Q: What does GFN1-xTB (tight binding) give for trigonal ZrSi4C5 in P3m1?
A: The hole mass (harmonic mean over directions) is 1.244 m_e.

Task: estimate the PBEsol result for trigonal BaZrS3 in P3m1.
Answer: mean electron effective mass 0.76 electron masses

Task: estimate the PBEsol result for orthorhombic perovskite BaTiO3 ((001) in-plane biaxial strain of -2.4%).
Answer: lattice constant a 3.860 Å, lattice constant b 5.519 Å, lattice constant c 5.753 Å, density 6.320 g/cm³, mean distance to the nearest neighbour 2.059 Å and shortest distance from Ba to its first shell of neighbours 2.739 Å
In the lab, BaTiO3 (Amm2) shows a = 3.99, b = 5.669, c = 5.682 Å (diffraction, on the paper's own axes). In the lab, unstrained BaTiO3 (P4mm) shows a density of 5800 kg/m³ (literature input to plate model).

Task: estimate the GFN1-xTB (tight binding) result for rhombohedral PbSi4C5 in R3m.
Answer: volume 12 Å³ per atom